DFT results

monoclinic PtPdNi2SiGe3 (Pm, no. 6) | r2SCAN | volume 14.5 Å³/atom
tetragonal RbCuMnTe2 (I-4m2, no. 119), ε_[001] = -1.2%, uniaxial | HSE12s | net moment 1.00 μB/atom
monoclinic TiRh2Al5 (P2/m, no. 10) | MACE-MPA-0 (machine-learned potential) | shear modulus (Hill average) 54.83 GPa | Young's modulus (Hill average) 145.7 GPa | Poisson's ratio (Hill average) 0.328 | longitudinal speed of sound in a polycrystal 6.246 km/s | transverse speed of sound in a polycrystal 3.159 km/s | elastic Debye temperature 430.6 K
BaSrTiRuO6 (F-43m), +3% uniaxial strain along [111] | HSE06 | net moment 0.20 μB/atom
monoclinic Sr6AsP2At3 (C2/m, no. 12) | SCAN | calculated smallest direct gap 2.035 eV
AgCd2GaTe4 (I-42m) | PBEsol | hole mass (harmonic mean over directions) 0.129 m_e
tetragonal ordered CdSe0.5Te0.5 (P-4m2, no. 115) | PBEsol | mean electron mass 0.04 m_e
monoclinic CoGe2 (C2/m, no. 12), under biaxial strain of +1% in the (001) plane | r2SCAN | volume 14.4 Å³/atom
rhombohedral Rb3TaSeTe3 (R3m, no. 160) | LDA | calculated band gap 1.36 eV
monoclinic Sr2BiSbO4BrCl (Pm, no. 6), at 2 gigapascals | PET-OMat-S+D3(BJ) (machine-learned potential) | volume 21.0 Å³/atom
tetragonal Au5Al3 (P4/mmm, no. 123) | MACE-MPA-0 (machine-learned potential) | volume 16.8 Å³/atom
hexagonal CuS (P63mc, no. 186) | RPA@r²SCAN | energy of formation -0.23 eV/atom; vs observed: CuS (hexagonal, P63/mmc): formation enthalpy = -53 kJ/mol
triclinic In3Ga3NP4As (P1, no. 1), under biaxial strain of -1.5% in the (010) plane | HSE06 | volume 21.0 Å³/atom
monoclinic VSnSe3Te (Cm, no. 8) | OFR2 (remark: doubtful) | density of states within about 0.2 eV of the Fermi level 0.534 states/eV per atom
trigonal Be3ZnS2Te2 (P3m1, no. 156) | PBEsol | bulk modulus 68 GPa
tetragonal TiCuAl2 (P4/mmm, no. 123), cell parameters taken from TiPtAl2 | LDA | calculated band gap 0.00 eV
2H-MoTe2, under biaxial strain of +0.75% in the (11-20) plane | LDA | volume 24.4 Å³/atom; vs observed: unstrained MoTe2 (P63/mmc): volume = 24.96 Å³/atom (diffraction)
ZrCo5 (F-43m) | r2SCAN | bulk modulus 177 GPa
LaPt3B (P4mm) | TM | energy of formation -0.83 eV/atom
triclinic C9H8BrNO (P-1, no. 2), at 8 gigapascals | HSE06+D3(BJ) | calculated smallest direct gap 3.774 eV
rhombohedral As4Te3 (R-3m, no. 166), under biaxial strain of +1.6% in the (0001) plane | PET-OMAD-S (machine-learned potential) | volume 25.2 Å³/atom
tetragonal Ti2InGe (P4/mmm, no. 123) | r2SCAN | density 6.798 g/cm³ | mean distance to the nearest neighbour 2.790 Å | lattice constant a 2.937 Å | lattice constant c 8.021 Å | mean distance from the Ge site to its 12 nearest neighbours 2.806 Å
tetragonal Zr2Si (I4/mmm, no. 139) | HISS | calculated band gap 0.00 eV; vs observed: Zr2Si (tetragonal, I4/mcm): band gap = 0 eV (metallic, no gap)
orthorhombic Ba2Sc2S5 (Ima2, no. 46) | BLYP | mean electron mass 0.42 m_e